Computed values

r2SCAN predicts that CuCdIn4 intermetallic (#124) has a theoretical band gap of 0.00 eV.
HSE06+D3 gives rubidium bismuth zinc telluride (RbBiZnTe3) (#63) a theoretical band gap of 0.86 eV.
PBE0 gives RbClF (I4/mmm) a theoretical band gap of 5.54 eV.
DD-r2SCANH with spin-orbit coupling gives Bi2TiO5 (Cmc21) a theoretical band gap of 4.25 eV.
HSE06 gives magnesium hafnium oxide (MgHfO3) (#148) a theoretical band gap of 6.76 eV.
HSE06 gives Na4Ge2Te5 (#2) a theoretical band gap of 1.72 eV.
HSE06 predicts that Ge3TeSe2 (#156) has a theoretical band gap of 0.80 eV.
HSE06 predicts that KLaSiO4 (Pnma) has a theoretical band gap of 6.47 eV.
r2SCAN predicts that Ba3SnO4 (Pmn21) has a theoretical band gap of 2.30 eV.
r2SCAN predicts that hafnium nitride (Hf27N26) (#225) (spin polarisation off) has a theoretical band gap of 0.00 eV.
DD-RSH-CAM with spin-orbit coupling predicts that YPS (#62) has a theoretical band gap of 0.87 eV.
HSE06 gives rubidium palladium selenide (Rb2Pd3Se4) (#70) a theoretical band gap of 1.67 eV.
r2SCAN predicts that indium titanium nitride (InTi4N3) (#194) has a theoretical band gap of 0.00 eV.
HSE06 gives Ag2SnTe2S (#9) a theoretical band gap of 0.31 eV.
DD-RSH-CAM with spin-orbit coupling gives Ag2GaAlSe4 (I-4) a theoretical band gap of 2.35 eV.
r2SCAN+rVV10 predicts that YScIn (P63/mmc) has a theoretical band gap of 0.00 eV.
HSE06 predicts that ordered Cd0.25Zn0.75Se (#215) has a theoretical band gap of 2.16 eV. In the lab, Cd0.25Zn0.75Se (alloy, F-43m) shows a band gap of 2.46 eV (film, 15 K, photoluminescence).
r2SCAN+rVV10 predicts that lithium thallium telluride (LiTlTe) (#129) has a theoretical band gap of 1.17 eV.
B3LYP predicts that chromium tin oxide (CrSn15O32) (#69) has a theoretical band gap of 2.76 eV.
HSE06 predicts that strontium copper zirconium sulfide (Sr2Cu2ZrS5) (#12) has a theoretical band gap of 0.91 eV.
DD-r2SCANH with spin-orbit coupling gives barium hafnium oxide (Ba2HfO4) (#55) a theoretical band gap of 5.41 eV.
revTPSS predicts that Heusler Fe2MnAl (#225) has a theoretical band gap of 0.23 eV.
r2SCAN gives tantalum niobium boride (TaNb2B4) (#71) a theoretical band gap of 0.00 eV.
HSE06 gives indium gallium tin oxide (InGaSnO5) (#10) a theoretical band gap of 3.32 eV.